{"formula": "palmierite-type Sr3P2O8", "case": "uniaxially strained by +2% along [11-20]", "xc": "PBE0@PBE", "calculated smallest direct gap [eV]": 8.327}
{"formula": "ordered GaSe0.25S0.75", "sg": "No. 156", "case": "(0001) biaxial strain, ε = -1.6%", "xc": "GW (G0W0@PBE)", "calculated smallest direct gap [eV]": 2.863}
{"formula": "CdI2-type MgI2", "sg": "No. 164", "case": "(0001) biaxial strain, ε = -1.6%", "xc": "HSE03", "calculated smallest direct gap [eV]": 4.609}
{"formula": "Cd2HgS3", "sg": "No. 119", "case": "(001) biaxial strain, ε = +2%", "xc": "HSE06@PBE", "remark": "doubtful: the k-mesh, or the interpolation on it, may be too coarse", "calculated smallest direct gap [eV]": 1.255}
{"formula": "TiSO5", "sg": "No. 62", "case": "at a pressure of 4.5 GPa", "xc": "PBEsol0", "calculated smallest direct gap [eV]": 4.481}
{"formula": "Cs2NaAlCl6", "sg": "No. 225", "xc": "HSE06@PBE", "calculated smallest direct gap [eV]": 5.587}
{"formula": "Cs2SnCl6", "sg": "No. 225", "case": "at a pressure of 1 GPa", "xc": "HSE06", "calculated smallest direct gap [eV]": 3.868, "experiment": "Cs2SnCl6 (Fm-3m) at ambient pressure: optical gap 4.66 eV (diffuse reflectance)"}
{"formula": "Zn2CdHgSe4", "sg": "P-42m", "xc": "PBE", "calculated smallest direct gap [eV]": 0.237}
{"formula": "Ga4Al3SbAs6", "sg": "No. 160", "case": "at a pressure of 1.5 GPa", "xc": "SCAN", "calculated smallest direct gap [eV]": 0.264}
{"formula": "ordered Si0.5Ge0.5", "sg": "No. 44", "case": "(001) biaxial strain, ε = +2%", "xc": "SCAN", "calculated smallest direct gap [eV]": 0.252}
{"formula": "BaSi6N8", "sg": "No. 44", "case": "shear strain of +3.6% between the [001] and [010] directions", "xc": "HSE06@PBE", "calculated smallest direct gap [eV]": 4.996}
{"formula": "PbZrO3", "sg": "No. 99", "xc": "PBE", "calculated smallest direct gap [eV]": 2.708}
{"formula": "spinel LiZnNbO4", "xc": "PBEsol", "calculated smallest direct gap [eV]": 3.004}
{"formula": "TiSiC2", "sg": "No. 156", "case": "uniaxially strained by -2% along [0001]", "xc": "r2SCAN", "calculated smallest direct gap [eV]": 1.690}
{"formula": "ordered TiMoS1.5Se2.5", "sg": "No. 156", "case": "with the lattice vectors of W2Mo2S3Se5", "xc": "GFN1-xTB (tight binding)", "remark": "doubtful: the gap is so narrow that the bands may be crossed or inverted", "calculated smallest direct gap [eV]": 0.370}
{"formula": "ordered Ga0.5Al0.5As0.5Sb0.5", "sg": "No. 160", "case": "with the lattice vectors of GaAlPSb", "xc": "GW (G0W0@PBE)", "calculated smallest direct gap [eV]": 1.249}
{"formula": "In2GaAlP4", "sg": "R3m", "case": "on the lattice of In2GaAlAs4", "xc": "r²SCANh", "calculated smallest direct gap [eV]": 1.296}
{"formula": "GaAl2N3", "sg": "No. 8", "case": "uniaxially strained by +3% along [100]", "xc": "HSE06@PBE", "calculated smallest direct gap [eV]": 4.231, "experiment": "GaAl2N3 (alloy, P63mc): band gap 4.87 eV (film, optical transmittance and reflectance)"}
{"formula": "Mg3ZnO4", "sg": "C2/m", "case": "-1.2% biaxial strain in the (001) plane", "xc": "WC", "calculated smallest direct gap [eV]": 3.756}
{"formula": "Ag3LiCl2Br2", "sg": "No. 166", "case": "at a pressure of 1 GPa", "xc": "LDA", "calculated smallest direct gap [eV]": 1.010}
{"formula": "InGa2P2As", "sg": "No. 44", "case": "uniaxially strained by +2.4% along [100], zero transverse strain", "xc": "HSE06@PBE", "calculated smallest direct gap [eV]": 1.386}
{"formula": "ordered Sc0.8In0.2N", "sg": "No. 71", "case": "uniaxially strained by +2.4% along [001], zero transverse strain", "xc": "LDA", "calculated smallest direct gap [eV]": 0.604}
{"formula": "body-centered tetragonal ZnO", "xc": "PBEsol", "calculated smallest direct gap [eV]": 0.685, "experiment": "ZnO (hexagonal, P63mc): band gap 3.35 eV"}
{"formula": "La3LuO6", "sg": "R-3", "xc": "PBEsol", "calculated smallest direct gap [eV]": 3.586}
{"formula": "Cu2InGaO4", "sg": "P-3m1", "xc": "PBE0", "calculated smallest direct gap [eV]": 3.220}
{"formula": "Cd6ZnSTe6", "sg": "Cm", "case": "+1% biaxial strain in the (100) plane, other dimensions held", "xc": "HSE06@PBE", "calculated smallest direct gap [eV]": 1.366}
{"formula": "ordered W0.5Mo0.5S2", "sg": "No. 187", "case": "(0001) biaxial strain, ε = +2.4%", "xc": "vdW-DF", "calculated smallest direct gap [eV]": 1.133, "experiment": "unstrained W0.5Mo0.5S2 (alloy, P63/mmc): smallest direct gap 1.92 eV (80 K, reflectance)"}
{"formula": "Ga2AlSb3", "sg": "P3m1", "xc": "GLLB-SC", "calculated smallest direct gap [eV]": 0.637}
{"formula": "ordered SnS1.5Se0.5", "sg": "No. 44", "case": "(001) biaxial strain, ε = -0.75%", "xc": "HSE06@PBE", "calculated smallest direct gap [eV]": 1.387}
{"formula": "TlCl", "sg": "No. 225", "case": "uniaxially strained by +0.75% along [001]", "xc": "HSE06@PBE", "calculated smallest direct gap [eV]": 3.304, "experiment": "unstrained TlCl (Pm-3m): smallest direct gap 3.42 eV"}
{"formula": "ZnSe", "sg": "No. 160", "case": "(0001) biaxial strain, ε = +1.5%", "xc": "r2SCAN", "calculated smallest direct gap [eV]": 1.803, "experiment": "unstrained ZnSe (F-43m): band gap 2.8 eV (0 K)"}
{"formula": "Pb2WTeO8", "sg": "No. 82", "case": "with the lattice vectors of Ba2WTeO8", "xc": "LAK", "calculated smallest direct gap [eV]": 3.398}